DFT results

compound & symmetry & system & method & remark & result & experiment \\
\hline
Li8GeO6 & R-3 & - & PBEsol & - & average electron effective mass 0.65 m_0 & - \\
GeBi$_{2}$Sb$_{2}$Te$_{7}$ & P3m1 & - & vdW-DF-cx & doubtful: the gap is so narrow that the bands may be inverted & directionally averaged hole effective mass (harmonic mean) 0.070 m_0 & - \\
CdHg$_{3}$S$_{2}$Se$_{2}$ & P3m1 & - & HSE06 & - & theoretical E$_{gap}$ 0.24 eV & - \\
InSe & - & two-dimensional (2D) nanosheet & HSE06 & - & theoretical E$_{gap}$ 2.18 eV & - \\
NbZr$_{2}$O$_{6}$ & P$\bar{3}$m1 & (0001)-plane biaxial strain: +2.4% & WC & - & V/N 10.8 Å³ per atom & - \\
Hg$_{6}$S$_{2}$SeTe$_{3}$ & Cm & (001)-plane biaxial strain: -1% & MACE-MPA-0+D3(BJ) (machine-learned potential) & - & strain energy 0.808 meV atom⁻¹; avg. in-plane stress (+ = tension) -0.416 GPa & - \\
Fe$_{3}$SSe$_{2}$ & P4/nmm & (001)-plane biaxial strain: +0.8% & rev-vdW-DF2 & - & electronic density of states near the Fermi level (within about 0.4 eV) 0.706 states/eV per atom; spin polarization P close to the Fermi level -2.70 %; largest local magnetic moment (spin contribution) 0.090 μB; strain energy 1.110 meV atom⁻¹; avg. in-plane stress (+ = tension) 1.400 GPa & - \\
rorisite (CaFCl) & P4/nmm & - & SevenNet-l3i5 (machine-learned potential) & - & bulk modulus 45 GPa & - \\
NaNbO$_{3}$ & R3m & - & GW (G₀W₀@PBE) & - & theoretical E$_{gap}$ 3.87 eV & NaNbO3 (Pbcm): band gap 3.78 eV (295 K, spectroscopic ellipsometry) \\
WReS4 & P-6m2 & on the lattice of TiReS4 & rev-vdW-DF2 & - & electronic density of states near the Fermi level (within about 0.2 eV) 0.501 states/eV per atom & - \\
Ti$_{3}$NiSi$_{4}$ & Pmc2$_{1}$ & (001)-plane biaxial strain: +0.5% & PBE & - & electronic density of states near the Fermi level (within about 0.4 eV) 0.562 states/eV per atom; strain energy 0.435 meV atom⁻¹; avg. in-plane stress (+ = tension) 0.971 GPa & - \\
CsGeI$_{2}$Br & Pmmm & uniaxial [100] strain of +2% & PBEsol & - & directionally averaged hole effective mass (harmonic mean) 0.307 m_0; strain energy 1.227 meV atom⁻¹; stress along the uniaxial loading direction (positive for tension) 0.534 GPa & - \\
Zr2InC MAX phase & P63/mmc & -3% uniaxial strain along [0001], other dimensions held & WC & - & theoretical E$_{gap}$ 0.00 eV & - \\
S2Te2VW & - & ultrathin sheet, strained +1.5% along both in-plane axes & PBE & doubtful & electron work function 4.73 eV & - \\
Na$_{2}$YAuBr$_{6}$ & Fm$\bar{3}$m & using the Na$_{2}$YAuCl$_{6}$ cell parameters & HSE06 & - & theoretical E$_{g}$^dir 3.489 eV & - \\
CSiO4 & I41md & - & HSE06@PBE & - & theoretical E$_{gap}$ 7.10 eV & - \\
K2NiF4-type Rb$_{2}$MgF$_{4}$ & I4/mmm & using the Rb$_{2}$MnF$_{4}$ cell parameters & PBE & - & theoretical E$_{gap}$ 6.15 eV & - \\
Pb$_{3}$ZrTi$_{2}$O$_{9}$ & Pmm2 & (010) plane strained biaxially by +3%, remaining dimensions unchanged & r2SCAN & - & theoretical E$_{g}$^dir 2.703 eV & - \\
Ag$_{2}$Cu$_{3}$InSn$_{2}$ & Pm & P = 4.5 GPa & PBE & - & electronic density of states near the Fermi level (within about 0.2 eV) 0.348 states/eV per atom & - \\
Hf$_{4}$Sn$_{2}$SiGeO$_{16}$ & P$\bar{4}$m2 & uniaxial [100] strain of -3% & r2SCAN & doubtful: the cells may differ in a second way, such as a distortion that only some of them made, so their differences needn't come from the stated change & theoretical E$_{gap}$ 3.55 eV & - \\
layered perovskite K$_{2}$MnF$_{4}$ & - & (001)-plane biaxial strain: +1% & PBE+U & - & largest local magnetic moment (spin contribution) 4.614 μB & unstrained K2MnF4 (K2NiF4 type, I4/mmm): ordered moment 4.54 μB (single crystal, for Mn, 4.2 K, neutron scattering) \\
TaTiV$_{2}$O$_{8}$ & Cm & (001)-plane biaxial strain: -2% & r2SCAN+D3(BJ) & - & magnetic moment 0.25 μ_B/atom & - \\
B2 AlRh & - & - & PBEsol & - & electronic density of states near the Fermi level (within about 0.2 eV) 0.269 states/eV per atom; average Fermi velocity 5.707 10⁵ m/s; Hill shear modulus 100.0 GPa; Young's modulus (Voigt–Reuss–Hill average) 259.5 GPa; elastic stiffness coefficient c$_{11}$ 314.4 GPa; elastic stiffness coefficient c$_{12}$ 162.6 GPa & - \\
Hf2NO & R-3m & - & SevenNet-0 (machine-learned potential) & - & V/N 11.5 Å³ per atom & - \\
IrPt$_{2}$Te$_{6}$ & C2/m & - & PET-OMAD-S (machine-learned potential) & - & V/N 24.3 Å³ per atom & - \\
PdNiGeSi & Pmc2$_{1}$ & uniaxial [100] strain of +2.4% & LDA & - & a-axis length 3.498 Å; b 5.840 Å; c lattice constant 5.341 Å; mass density 8.091 g/cm³; average nearest-neighbor distance ⟨d$_{NN}$⟩ 2.336 Å; shortest center-to-vertex distance in the Si coordination polyhedron 2.322 Å & - \\
SnS$_{2}$ & - & two-dimensional (2D) nanosheet, strained +4.5% along both in-plane axes & r2SCAN & without LO-TO splitting & maximum zone-center phonon frequency (no LO-TO splitting) 329 cm^-1 & - \\
MgGe$_{2}$TeO$_{6}$ & Fm$\bar{3}$m & - & PBE & - & V/N 12.1 Å³ per atom & - \\
YAlN$_{2}$ & P4/mmm & using the ScAlN$_{2}$ cell parameters & PW91 & - & lowest ω$_{opt}$(Γ) (< 0 if imaginary) -355.2 cm^-1 & - \\
AgIn2Sn2 & I4/mmm & - & PET-OMAD-S (machine-learned potential) & - & bulk modulus 51 GPa & - \\
ReMoO$_{6}$ & P42$_{1}$2 & (100)-plane biaxial strain: -2% & optB88-vdW & - & electronic density of states near the Fermi level (within about 0.4 eV) 0.152 states/eV per atom & - \\
Al$_{2}$Hf$_{2}$O$_{7}$ & C2/m & - & vdW-DF-C09 & - & theoretical E$_{g}$^dir 3.230 eV & - \\